DFT results

[rMS-RPBEl] BaPb2Te3 (P-3m1, No. 164), +0.5% (0001) biaxial strain: hole mass (harmonic mean over directions) = 0.356 m_e, energy relative to the unstrained cell = 0.232 meV/atom, mean in-plane stress, positive in tension = 0.237 GPa
[DFT (PBEsol)] Co5CuAl4 (P4/mmm, No. 123): density of states within about 0.2 eV of the Fermi level = 0.678 states/eV per atom, spin polarisation near the Fermi level = -37.33 %, largest spin moment on one atom = 0.380 μB
[HSE06 hybrid DFT] Ga2O3 (Pnma, No. 62): theoretical smallest direct gap = 3.565 eV [expt.: Ga2O3 (β, C2/m): smallest direct gap = 4.9 eV (ARPES)]
[HSE06+D3(BJ)] C7H13Cl2N (P212121), at 2 GPa: theoretical smallest direct gap = 6.661 eV
[mBEEF] Mg2GeSe4 (Fd-3m, No. 227): formation energy = -0.8 eV/atom
[SevenNet-0 (machine-learned potential)] CaLaN (P4/nmm, No. 129) (remark: doubtful: it relaxed to a cell whose proportions differ from the given one's by over 8%; without LO-TO splitting): highest zone-center phonon = 355 cm-1
[DFT (PBEsol)] Sr4Ga2Ge2BiAs (Pm): formation energy = -0.6 eV/atom
[HSE06 hybrid DFT] Ru2VO6 (P4_2/mnm, No. 136): bulk modulus = 296 GPa
[HSEsol] Al3BN4 (P-6m2, No. 187): theoretical smallest direct gap = 3.473 eV
[DFT (PBEsol)] TiWRu3Co3 (P-4m2, No. 115): formation energy = -0.2 eV/atom
[DFT (PBEsol)] Ba4O3 (R-3m, No. 166), P = 1 GPa: volume = 25 Å³/atom
[PET-OMat-S (machine-learned potential)] α-Ta2C (P-3m1, No. 164), -1.5% (11-20) biaxial strain: volume = 14 Å³/atom [expt.: unstrained Ta2C (P-3m1): volume = 13.77 Å³/atom (293 K, diffraction)]